DFT results

strontium disilicide (space group P6/mmm, hexagonal) | r2SCAN | volume 22.9 Å³ per atom; vs experiment: SrSi2 (P4132): volume = 23.26 Å³/atom (diffraction)
Ba2PbO4 (space group Pbam) | MACE-MPA-0 (machine-learned potential) | volume 18.5 Å³ per atom; vs experiment: Ba2PbO4 (I4/mmm): volume = 17.44 Å³/atom (diffraction)
HfWN₂ (space group P6̄m2, hexagonal), biaxial ε_∥ = +3%, (0001) plane | PBEsol | volume 10.9 Å³ per atom
gallium mononitride | PBEsol | volume 11.4 Å³ per atom; vs experiment: volume = 11.52 Å³/atom (diffraction)
TaMoN2 (space group C2/m), -1.6% uniaxial strain along [010] | PBE | volume 10.4 Å³ per atom
CoSnH₃ (space group Cmcm, orthorhombic), -1.5% [001] uniaxial strain | PBE+D3(BJ) | volume 9.9 Å³ per atom
NbTaSi (space group Ima2, orthorhombic) | r2SCAN | volume 16.2 Å³ per atom
B2 ruthenium monosilicide | r2SCAN | volume 12.4 Å³ per atom
A15 V₃As, biaxial ε_∥ = +1.5%, (110) plane | PBE | volume 13.5 Å³ per atom
hafnium(IV) telluride (space group P3̄m1, trigonal) | optB88-vdW | volume 31.6 Å³ per atom
Ba₂ScBiO₆ (space group P4/mmm, tetragonal) | MACE-MPA-0 (machine-learned potential) | volume 15.5 Å³ per atom
erniggliite (Tl₂As₂SnS₆), biaxial ε_∥ = +2.4%, (0001) plane | r2SCAN | volume 26.8 Å³ per atom; vs experiment: unstrained Tl2As2SnS6 (P-3): volume = 25.17 Å³/atom (diffraction)